Crystal, Symmetry, System, Method, Remark, Largest atomic spin magnetic moment [Bohr magnetons], measured
manganese titanium tin oxide MnTi2SnO6, "R3, No. 146", -, LDA, -, 4.686, -
zinc nickel oxide Zn2NiO3, "P-3m1, No. 164", on the lattice of Mn2NiO3, LDA, -, 1.494, -
Ir-Mn compound IrMn, "P4/mmm, No. 123", -, LDA, doubtful, 0.746, -
MnP-type FeAs, -, -2.4% biaxial strain in the (010) plane, LDA, doubtful: the smearing may have much effect on the result, 0.539, "unstrained FeAs (MnP type, Pnma): ordered moment = 0.5 μB (for Fe, double-helical magnetic order)"
iron bismuth tin oxide FeBi2SnO6, "Cm, No. 8", -, HSE06, not the ground state, 3.348, -
Cu2FeGeS4, "Fmm2, No. 42", +4.5% shear strain between [010] and [001], mBJ, -, 3.337, "Cu2FeGeS4 (I-42m): ordered moment = 3.5 μB (for Fe, give or take 0.3, at 4.2 K, by neutron diffraction, on a powder)"
cobalt oxide CoO, "I-4m2, No. 119", +3.6% shear strain between [110] and [001], LDA+U, -, 2.562, "unstrained CoO (NaCl type): ordered moment = 3.8 μB (for Co, low temperature, type 2 structure, moment 11.5 deg from [001], neutron diffraction)"
K2VS2O7, P21212, -, PBE+U, -, 2.710, -
ScNi2F8, I-42m, -, PBE+U, -, 1.950, -
chromium tin oxide CrSnO4, "Cmmm, No. 65", -, PBEsol, -, 2.044, -
rutile-type NiF2, -, -, PBE, -, 1.655, "ordered moment = 2 μB (rutile, for Ni)"
A-type Eu2O3, "P-3m1, No. 164", on the lattice of Pr2O3, r2SCAN, -, 5.922, -